Task: estimate the PBEsol result for In7P6As (space group C2) (remark: doubtful: it relaxed to a cell whose proportions differ from the given one's by over 8%).
Answer: calculated widest gap near the Fermi level 0.423 eV and calculated gap between filled and empty levels 0.423 eV

Task: estimate the HSE06 result for the F_O defect (site 15 of 15) in Al10Ge2O19 (space group Cmc21) (sublattice concentration 1/38).
Answer: calculated widest gap near the Fermi level 2.086 eV, calculated gap between filled and empty levels 1.545 eV, net spin moment of the cell 1 μB and largest spin moment on one atom 0.190 μB

Q: What does HISS give for the Pt_Cd defect in wurtzite-stannite Cu2CdSiS4 (sublattice concentration 1/4)?
A: The calculated widest gap near the Fermi level is 1.513 eV and the calculated gap between filled and empty levels is 0.932 eV.
When undoped Cu2CdSiS4 (Pmn21) is measured, the optical gap is 2.52 eV (at an unstated temperature, by diffuse reflectance spectroscopy).

Q: What does PBEsol give for a sheet of CaHI?
A: The calculated widest gap near the Fermi level is 3.784 eV and the calculated gap between filled and empty levels is 3.784 eV.

Task: estimate the r2SCAN result for the Ga_Pb defect in rubidium lead bromide Rb4PbBr6 (space group R-3c) (sublattice concentration 1/4).
Answer: calculated widest gap near the Fermi level 2.253 eV and calculated gap between filled and empty levels 0.599 eV

Q: What does HSE12s give for the Te_S defect (site 2 of 3) in a sheet of HfPt2S3Se3 (sublattice concentration 1/9)?
A: The calculated widest gap near the Fermi level is 1.654 eV and the calculated gap between filled and empty levels is 1.654 eV.

Q: What does r2SCAN give for the neutral Cl_Br defect in Sr3AsClBr2 (space group P4/mmm) (28-atom host supercell)?
A: The calculated widest gap near the Fermi level is 1.873 eV and the calculated gap between filled and empty levels is 1.873 eV.

Task: estimate the r2SCAN result for the neutral As_Mg defect (site 1 of 3) in cesium magnesium cadmium arsenide CsMg3CdAs3 (space group Pmm2) (32-atom host supercell).
Answer: calculated widest gap near the Fermi level 0.272 eV and calculated gap between filled and empty levels 0.176 eV